Simulation summary

compound & space group & measured & method & mean atomic volume [A^3/atom] \\
\hline
Li2GeO3 (lithium metagermanate) & Cmc21 & volume 10.66 Å³/atom (diffraction) & PBEsol & 10.6 \\
YSc2AlN4 (yttrium scandium aluminum nitride) & P2/m & - & PBE & 11.7 \\
Ge3C & P-4m2 & - & r2SCAN & 16.9 \\
SiSn & R-3m & - & MACE-MPA-0 (machine-learned potential) & 27.1 \\
BaSrPrSbO6 & F-43m & - & PBEsol & 15.4 \\
Cd3SeTe2 & Imm2 & - & PBEsol & 31.8 \\
HfZr5Si2O16 & I-4m2 & - & PBEsol & 10.4 \\
MgSn2Zn3S3Se3 & P31m & - & PET-OMat-S (machine-learned potential) & 26.2 \\
Cs2Pb2Cl3I3 & Pmmm & - & LDA & 39.8 \\
HgZn3S2Te2 & P1 & - & MACE-MPA-0+D3(BJ) (machine-learned potential) & 25.1 \\
In2GaP3 (indium gallium phosphide) & I-4m2 & - & PET-OMat-S (machine-learned potential) & 24.5 \\
Ca3SiN & Pm-3m & - & PET-OMat-S (machine-learned potential) & 22.2 \\